When zinc-blende GaP (F-43m) is calculated with r2SCAN, the V/N is 20.3 Å³ per atom. Experimentally, it has a volume of 20.24 Å³/atom (diffraction).
When stannite Cu2HgGeTe4 (I-42m) is calculated with Boltzmann equation in r2SCAN, the proportion of κL due to wave-like phonon tunnelling at room temperature (Boltzmann equation, r2SCAN) is 2.67 % and the average relative linewidth ⟨Γ/ω⟩ at room temperature from the r2SCAN phonon Boltzmann equation is 2.31 %.
We ran r2SCAN on orthorhombic LiMg3Hg (Cmcm) and found that its V/N is 19.6 Å³ per atom.
When monoclinic Ca3YTi4O12 (Pm) is calculated with r2SCAN+rVV10 (remark: the magnetic order is undecided), the total magnetic moment per atom is 0.05 Bohr magnetons per atom.
We ran r2SCAN with the gap of HSE06, with independent particles on double perovskite Ba2CoWO6 and found that its imaginary part of the film's refractive index at 193 nm is 0.84 and its refractive index n of the film at 193 nm is 2.39.
When trigonal Ca4Sb2O9 (P-3c1) is calculated with Boltzmann equation in the hybrid HSE06, the relative coherence contribution to the lattice thermal conductivity at room temperature (BTE, HSE06) is 8.86 %, the ratio of κL along the most conductive direction to that along the least conductive at room temperature (Boltzmann transport, HSE06) is 1.03, the lattice thermal conductivity along the least conductive direction at room temperature (BTE, HSE06) is 4.97 W/mK, the mean phonon Γ/ω (HSE06, 300 K) is 1.7 % and the orientation-averaged phonon thermal conductivity at room temperature calculated with the HSE06 hybrid functional is 5.08 W/mK.
When rhombohedral Zr5As2Te4 (R-3m) is calculated with r2SCAN, the K0 is 45 GPa.
When rutile GeO2 (P42/mnm) is calculated with r2SCAN, the κph,a (300 K, r2SCAN BTE) is 39.02 W/mK, the component of the lattice thermal conductivity tensor along b at room temperature (DFT-r2SCAN, BTE) is 39.02 W/mK, the κL along c at room temperature (r2SCAN-BTE) is 62.30 W/mK, the MFP below which phonons contribute 50% of κ_lat at room temperature (r²SCAN, BTE) is 62.0 nm, the average lattice thermal conductivity κL at room temperature without isotope scattering (Boltzmann transport equation, r2SCAN) is 49.36 W/mK and the 4-phonon to total scattering rate ratio for heat-carrying modes (phonon BTE, r2SCAN, 300 K) is 2.0 %. As measured, GeO2 (P42/mnm) has a thermal conductivity of 52.9 W/(m K) (film, 1100 nm, along c, 300 K, time-domain thermoreflectance).
We ran r2SCAN on orthorhombic CoPd (Cmcm) and found that its largest site-resolved magnetic moment is 2.20 μB, its saturation magnetization is 1.06 T, its absolute DOS spin polarization at EF is 60 % and its energy of the lowest non-ferromagnetic order relative to the ferromagnetic state is 57 meV per magnetic atom. Experiment gives CoPd (phase not stated) a saturation moment per atom of 1.16 μB. Experiment gives CoPd (phase not stated) an ordered moment of 2 μB (for Co, neutron diffraction).
When tetragonal Cu2BeGeTe4 (I-4) is calculated with r2SCAN, the largest principal value of the r2SCAN BTE lattice thermal conductivity tensor at room temperature is 12.02 W/mK.
We ran Boltzmann equation in r2SCAN, with Cu's mass set to 27 on tetragonal Cu2AlBS4 (I-4) (temperature: 300, mass of: Cu, mass: 27.0) and found that its directionally averaged κL at room temperature from the r2SCAN phonon BTE with one element's mass altered is 10.43 W/mK, its lattice thermal conductivity along the most conductive direction at room temperature (BTE, r2SCAN, atomic mass of one element changed) is 11.40 W/mK, its minimum over directions of the lattice thermal conductivity κl at room temperature from r2SCAN Boltzmann transport with mass substitution on one element is 9.95 W/mK, its ratio of κph along the most conductive direction to that along the least conductive at room temperature with one element assigned a different mass (Boltzmann transport, r²SCAN meta-GGA) is 1.15, its κ_lat (avg., isotopically pure, 300 K, r2SCAN-BTE, mass of one element modified) is 10.50 W/mK and its average phonon linewidth-to-frequency ratio at room temperature from the r2SCAN Boltzmann transport equation with the mass of one element modified is 1.89 %.
We ran r2SCAN on the (310) surface of Sc2InAl (Fm-3m) and found that its surface energy per unit area is 1.30 J m-2.
When orthorhombic Sr4GaSi3 (Pmm2) is calculated with r2SCAN+rVV10, the plasma frequency ωp along b is 2.77 eV, the c-axis plasma frequency is 0.37 eV and the largest principal value of the plasma frequency tensor is 2.77 eV.
We ran HSE06, with r2SCAN's spin-orbit correction on orthorhombic AgCd2GaS4 (Pmn21) (wavelength: 502, thickness: 500, diameter: 20, bias: 1.2, gap: HSE06, bands: semilocal) and found that its theoretical bandgap of the photodiode absorber is 2.21 eV.
When tetragonal Pb2PtO6(211) surface (P42/mnm) is calculated with r2SCAN, the surface energy per unit area is 1.13 J m-2.
When monoclinic vanadium fluorophosphate (V(PO4)F) (C2/c) is calculated with HSE06, the Λ at κ_cum/κL = 0.5 (HSE06 phonon BTE, 300 K) is 27.8 nm, the relative weight of the four-phonon channel in the scattering of phonons that carry heat, from HSE06-based Boltzmann transport at room temperature is 11.3 % and the ratio of polycrystalline to single-crystal lattice thermal conductivity for 50 nm grains at room temperature in HSE06 is 60.5 %.